Calculated properties

We ran HSE06@PBE on a film with its surfaces parallel to the (100) planes of TaPO<sub>5</sub> (~10 Å thick, indexed on the ordered crystal's axes, outermost O replaced by S) and found that its theoretical smallest direct gap is 2.824 eV.
When GeSnSTe [R3m, no. 160] is calculated with SCAN, the theoretical smallest direct gap is 0.527 eV.
We ran revPBE on the (10-10) surface of wurtzite AlAs [P63mc] (10.4 Å film) and found that its theoretical smallest direct gap is 1.761 eV. In the lab, bulk AlAs (zincblende, F-43m) shows a smallest direct gap of 3.14 eV (300 K, transmission).
We ran DFT (LDA) on the (11-20) surface of ZnCdSeTe [R3m, no. 160] (19.7 Å thick film) and found that its theoretical smallest direct gap is 0.841 eV.
We ran TPSS on the (110) surface of NbN [I4<sub>1</sub>md, no. 109] (7.2 Å thick film) and found that its theoretical smallest direct gap is 0.209 eV.
We ran DFT (LDA) on the (001) surface of ordered Ge<sub>0.4</sub>Si<sub>0.6</sub> [C2/m, no. 12] (hydrogen-terminated film, 16.0 Å thick) and found that its theoretical smallest direct gap is 0.921 eV.
We ran WC on the (110) surface of half-Heusler PdScSb (4.4 Å thick film) and found that its theoretical smallest direct gap is 0.700 eV.
When the (11-20) surface of TiSi<sub>3</sub>C<sub>4</sub> [P3m1, no. 156] (7.8 Å thick film) is calculated with hybrid DFT (HSE06), the theoretical smallest direct gap is 1.634 eV.
When the (11-20) surface of WSiC2 [P3m1] (6.2 Å film) is calculated with optB86b-vdW (remark: doubtful: the gap is so narrow that the bands may be crossed or inverted), the theoretical smallest direct gap is 0.067 eV.
When the (001) surface of Ta<sub>2</sub>MgO<sub>6</sub> [P4<sub>2</sub>/mnm, no. 136] (13.8 Å thick film) is calculated with DFT (LDA), the theoretical smallest direct gap is 2.540 eV. As measured, Ta2MgO6 (P42/mnm) has an optical gap of 4.28 eV (at an unstated temperature, from the absorption edge in transmission, on a single crystal).
We ran HSE06@PBE on the (11-20) surface of CuPt-ordered GaAlAs2 [R3m] (16.0 Å film) and found that its theoretical smallest direct gap is 1.832 eV.
We ran DFT (PBEsol) on the (001) surface of tetrarooseveltite (BiAsO<sub>4</sub>) (5.8 Å thick film) and found that its theoretical smallest direct gap is 2.861 eV.
We ran rev-vdW-DF2 on a two-dimensional structure of SnPbO<sub>2</sub>Cl<sub>2</sub> [Pc, no. 7] (1L) and found that its theoretical smallest direct gap is 2.544 eV.
When the (11-20) surface of AlBNP [P3m1, no. 156] (6.3 Å thick film) is calculated with DFT (PBEsol), the theoretical smallest direct gap is 1.844 eV.
When the (10-10) surface of Mg2ZnO3 [P-3m1] (10.4 Å film) is calculated with PBE+rVV10L (remark: doubtful: the gap is so narrow that the bands may be crossed or inverted), the theoretical smallest direct gap is 0.028 eV.
We ran HSE06@PBE on the (100) surface of β-AlGaO<sub>3</sub> [C2/m, no. 12] (11.8 Å thick film) and found that its theoretical smallest direct gap is 4.738 eV. As measured, AlGaO3 (alloy, R-3c) has a band gap of 6.45 eV (film, XPS energy-loss onset).
We ran DFT (r2SCAN) on the (11-20) surface of ordered Sn<sub>0.5</sub>Ge<sub>0.5</sub> [R-3m, no. 166] (hydrogen-terminated film, 8.8 Å thick) and found that its theoretical smallest direct gap is 0.475 eV.
We ran DFT (PBE) on the (110) surface of AlInSc<sub>3</sub>N<sub>5</sub> [I4mm, no. 107] (6.7 Å thick film) and found that its theoretical smallest direct gap is 0.998 eV.
We ran DFT (LDA) on the (010) surface of orthorhombic ZnSb [Pbca] (11.7 Å film) and found that its theoretical smallest direct gap is 0.787 eV.
We ran DFT (PBE) on the (010) surface of Tl<sub>3</sub>AsSe<sub>2</sub>S [Cm, no. 8] (9.6 Å thick film) and found that its theoretical smallest direct gap is 1.436 eV.
We ran HSE06+D3(BJ) on a two-dimensional structure of rhombohedral Sb<sub>2</sub>Se<sub>3</sub> [R-3m, no. 166] (2-layer) (remark: doubtful: the step to a band edge, which was taken from another method's bands, may not hold here) and found that its theoretical smallest direct gap is 0.579 eV. Measurements on bulk Sb2Se3 (phase not stated) find a smallest direct gap of 1.17 eV (polycrystal, stoichiometric).
When InSe [R3m] is calculated with HSE06@PBE, the theoretical smallest direct gap is 0.890 eV. In the lab, InSe (R3m) shows a smallest direct gap of 1.35 eV (rhombohedral).
When the (010) surface of Al3GaP4 [Cm] (7.7 Å film) is calculated with PBE+D3(BJ), the theoretical smallest direct gap is 1.926 eV.
We ran rSCAN on Pb5SSe4 [Immm] and found that its theoretical smallest direct gap is 0.700 eV.